First-principles data

| crystal | space group | case | theory | remark | mean atomic volume [Å³/atom] | experiment |
|---|---|---|---|---|---|---|
| ordered NaIn0.5Ga0.5H2 | Amm2 | +2.4% uniaxial strain along [001] | DFT-HSE06 | - | 17 | - |
| titanium disulfide | P63mc | +2.4% biaxial strain in the (0001) plane | r2SCAN+D3(BJ) | - | 20 | unstrained TiS2 (C2/m): volume = 39.12 Å³/atom (diffraction) |
| ordered ZnSn0.5Si0.5As1.5P0.5 | P1 | - | DFT-PBEsol | - | 22 | - |
| BaV2F6 | P-31m | - | WC | not the ground state | 16 | - |
| TiNiCu | Cmcm | - | DFT-PBEsol | - | 12 | - |
| ordered Sn0.5Ge0.5O | Pc | - | rVV10 | - | 18 | - |
| Nb3Ru4Al | I4/mmm | - | DFT-HSE06 | - | 15 | - |
| ZrTe2 | R-3m | - | r2SCAN+D3(BJ)+SOC | - | 32 | - |
| Pd4Ni | I4/mmm | - | DFT-r2SCAN | - | 14 | - |
| Y2PdAg | Amm2 | - | DFT-r2SCAN | - | 23 | - |
| NbAlW10 | P-1 | - | PET-MAD-S 1.6 (machine-learned potential) | - | 16 | - |
| Ba2PtZnN | P4/mmm | - | DFT-r2SCAN | - | 26 | - |
| RbSnH | P21/m | - | DFT-PBEsol | - | 29 | - |
| Ta3Sb2 | R-3m | - | MACE-MPA-0 (machine-learned potential) | - | 21 | - |
| ordered Mg0.2Cd0.8Se | I-4m2 | - | DFT-r2SCAN | - | 28 | - |
| TiAl2 | P21/m | - | DFT-r2SCAN | - | 16 | TiAl2 (Cmmm): volume = 16.09 Å³/atom (diffraction) |
| Y2BiSbO8 | Cmmm | - | PET-OMAD-S (machine-learned potential) | - | 14 | - |
| Na2HgSiS2Se2 | Fmm2 | - | DFT-PBEsol | - | 26 | - |
| Sr2Ca4Te5Se | C2/m | - | DFT-r2SCAN | - | 33 | - |
| K3TeH | Pm-3m | - | DFT-HSE06 | - | 31 | - |
| Hf3RuZn2 | P4/mmm | - | DFT-PBEsol | - | 17 | - |
| Na2LiInI4 | I4/mmm | - | DFT-PBEsol | - | 33 | - |
| CdZn2Se3 | P3m1 | at 1.5 GPa | PET-OMat-S (machine-learned potential) | - | 25 | - |
| RhNiAs | F-43m | - | PET-OMat-S (machine-learned potential) | - | 15 | RhNiAs (P4/nmm): volume = 12.93 Å³/atom (diffraction) |